r²SCAN predicts that InSn₂I₅ (I4/mcm) has a volume per atom of 39 A^3/atom.
GGA-PBE gives Ir₂Pt₃Al₂P (P4̄2m) a volume per atom of 15 A^3/atom.
r2SCAN+rVV10 gives KW3O9 (P6/mmm) a volume per atom of 14 A^3/atom.
r2SCAN+rVV10 gives Li3Cu4S4 (P2/m) a volume per atom of 15 A^3/atom.
r2SCAN+rVV10 gives MgSiF₆ (Imma) a volume per atom of 15 A^3/atom.
r2SCAN+rVV10 gives CsSiBr₃ (R3̄m) a volume per atom of 39 A^3/atom.
r2SCAN+rVV10 gives CsNaO (Pnma) a volume per atom of 22 A^3/atom.
GGA-PBEsol gives Tl₄CuI₅ (I4/m) a volume per atom of 36 A^3/atom.
r²SCAN predicts that SrNbO₂N (Ima2) has a volume per atom of 13 A^3/atom.
GGA-PBEsol predicts that Cu₃Te₂S (Amm2) has a volume per atom of 21 A^3/atom.
r²SCAN gives Na6Pd2As (P-62m) a volume per atom of 21 A^3/atom.
r²SCAN gives ThAg2 (P6/mmm) a volume per atom of 23 A^3/atom. In experiments on it, the volume is 22.65 Å³/atom (diffraction).